First-principles data

formula & symmetry & case & method & remark & result & observed \\
\hline
kravtsovite (PdAg$_2$S) & - & - & r2SCAN & - & atomic volume 17.4 Å^3/atom & - \\
isolated Sb atom in bulk Ag at a temperature of 280 °C & - & - & PBEsol energies in the five-frequency model & - & solute diffusion activation energy 1.58 eV & - \\
thorium nitride iodide (ThNI) & P4/nmm, #129 & - & r2SCAN+D4 & - & computed VBM–CBM gap 3.10 eV & - \\
Rb3WO4F & Imma & - & r2SCAN & - & ρ$_{calc}$ 4.26 g/cc; energy above the convex hull of competing phases 28 meV per atom; E$_{coh}$ per atom 4.94 eV per atom & - \\
K$_2$CdP$_2$O$_7$ & P$\bar{4}$2$_1$m, #113 & - & r2SCAN & - & atomic volume 15.9 Å^3/atom & K2CdP2O7 (C2/c): volume 13.78 Å³/atom (diffraction) \\
Ga$_2$In$_2$As$_3$P subjected to a strain of +0.5% & - & - & golden rule with model ε(q) on k·p from HSE with spin-orbit coupling, exact exchange interpolated by composition & - & log10 of the phononless electron Auger coefficient -29.90 cm⁶/s & - \\
ScZrF$_7$ & P2$_1$2$_1$2, #18 & element: F, temperature: 800, vacancies: 0 & PET-MAD, by classical dynamics & an upper limit, from simulated cells that differ widely & log₁₀ of the fluorine tracer diffusion coefficient D* (or its upper limit) in the pristine crystal at 800 K, from MD with a universal interatomic potential -5.79 cm²/s; log ionic conductivity log₁₀ σ_F at 800 K, or its upper bound, from universal-potential MD simulations of the ideal crystal -0.85 S/cm & - \\
K$_2$CuNbSe$_4$ & Fddd, #70 & - & r2SCAN+rVV10 & - & ρ$_{calc}$ 4.03 g/cc; energy above the convex hull of competing phases 8 meV per atom; E$_{coh}$ per atom 4.02 eV per atom & - \\
KAuGe & P63/mmc & (0001) surface, another cut & PBE & - & γ$_{surf}$ 0.45 J m⁻² & - \\
zinc-doped GaP with a dopant concentration of 10^19.45 cm⁻³, annealed at 550 °C after growth at 950 °C, an anion share of 0.5 and a hydrogen partial pressure of 10^0 bar & - & - & HSE (33% exact exchange) with charged-cell correction & - & acceptor binding energy 0.0474 eV & - \\
Ba$_3$Nb$_8$O$_{13}$(001) surface & Pmmm, #47 & - & r2SCAN+rVV10 & - & γ$_{surf}$ 1.33 J m⁻² & - \\
GdCoGe(010) surface & Pnma, #62 & - & RPBE & - & RPBE activation energy for NH$_3$* dissociation 0.79 eV; dissociative adsorption barrier of gas-phase NH$_3$ (RPBE) 0.13 eV; RPBE energy of NH$_3$ fragments coadsorbed on neighboring sites -1.13 eV; RPBE energy of the NH$_3$ dissociation transition state relative to the gas-phase molecule and clean surface 0.13 eV; non-dissociative NH$_3$ adsorption energy with the RPBE functional -0.66 eV & - \\
SrHfS$_2$(10$\bar{1}$1) surface & P6$_3$/mmc, #194 & - & r2SCAN & - & γ$_{surf}$ 0.92 J m⁻² & - \\
Zr$_5$Al$_2$C$_3$ & R$\bar{3}$m, #166 & helium in an interstitial position & r2SCAN & - & binding energy E$_b$ of one inserted He atom -1.00 eV; ΔV on adding one He atom 2.7 Å³; difference in total cell magnetic moment (with minus without one interstitial He atom) 0.00 μB & - \\
Ba2Ni3N2 & Cmce & (010) surface & r2SCAN+rVV10 & - & electron work function 2.32 eV & - \\
Si: silicon with 1 B and 1 Sn added, and 3 Si removed, in charge state −1, structure 1aaaba & - & - & r2SCAN & - & energy change from the start -0.26 eV & - \\
LaAl$_3$Ge(112) surface & I4mm, #107 & - & PBE & - & γ$_{surf}$ 0.68 J m⁻² & - \\
CeZrRe$_4$(10$\bar{1}$0) surface & P$\bar{3}$m1, #164 & - & PBE & - & electron work function 3.28 eV & - \\
Si with 6% Ge, doped with 10^19.5 cm⁻³ B, grown at 900 °C & - & - & our DFT code (r2SCAN) & - & log10 p (cm^-3) 19.50; acceptor binding energy 0.0262 eV; supersaturation in energy terms -0.0325 eV & - \\
marcasite-type OsAs$_2$ & - & - & HSE06 & - & computed E$_g$ (direct) 1.61 eV & - \\
GeSe & P-3m1 & - & r2SCAN+D4 & - & ρ$_{calc}$ 4.29 g/cc; energy above the convex hull of competing phases 89 meV per atom & GeSe (Pnma): density 5.6 g/cm³ \\
Li3SiBO5 & Pna21 & - & r2SCAN & - & energy above the convex hull of competing phases 31 meV per atom & - \\
Si, doped with 10^20.62 cm⁻³ Ga, grown at 900 °C & - & - & VASP (PBEsol with hybrid band edges) & - & log10 p (cm^-3) 20.51; acceptor binding energy 0.0431 eV; supersaturation in energy terms 0.537 eV & - \\
CdInIO6 & P321 & - & HSE06+D3 & - & clamped-ion dielectric permittivity ε(∞) 3.62; lowest zone-center optical phonon frequency 87 1/cm; highest Γ-point phonon frequency including LO–TO splitting 800 1/cm & - \\